DFT results

HSE12s gives MnGe in Pm-3m a net magnetic moment μ of 2.17 Bohr magnetons per atom. Measurements on MnGe (B20, P213) find a saturation moment per atom of 0.95 μB (in a saturating field, 5 K, approximate; field-induced technical saturation above about 13 T, helimagnet, magnetization curves). r2SCAN meta-GGA gives Mn2CrSiS6 in R3 a net magnetic moment μ of 1.20 Bohr magnetons per atom. HSEsol gives CsRbIrCl4Br2 in I-4m2 a net magnetic moment μ of 0.11 Bohr magnetons per atom. HISS predicts that ScBiFe2O6 in R3 (spins ferromagnetic) has a net magnetic moment μ of 1.00 Bohr magnetons per atom. AK13 gives Cd2Mn2SSe3 in P1 (+1.2% uniaxial strain along [001]) a net magnetic moment μ of 0.00 Bohr magnetons per atom. BEEF-vdW gives NbCo8 in I4/mmm (on the lattice of NbRu8) a net magnetic moment μ of 1.26 Bohr magnetons per atom. r2SCAN meta-GGA predicts that FeCoMn4 in P21/m (on the lattice of FeCoNi4) (remark: doubtful) has a net magnetic moment μ of 1.42 Bohr magnetons per atom. GGA-PBEsol gives BaGdGe2 in Cmcm a net magnetic moment μ of 1.88 Bohr magnetons per atom. GGA-PBEsol predicts that CeSF in P4/nmm (-0.75% biaxial strain in the (001) plane) has a net magnetic moment μ of 0.30 Bohr magnetons per atom. TASK gives MoRu4Co3 in Cmm2 (at 1.5 GPa) (remark: doubtful) a net magnetic moment μ of 0.58 Bohr magnetons per atom. PBEsol+U predicts that GdNi4In in F-43m has a net magnetic moment μ of 1.16 Bohr magnetons per atom. In the lab, GdNi4In (F-43m) shows a saturation moment per atom of 1.15 μB (powder, 2 K, SQUID magnetometry). OFR2 predicts that FeCo2Ni2Pt in Cm has a net magnetic moment μ of 1.32 Bohr magnetons per atom.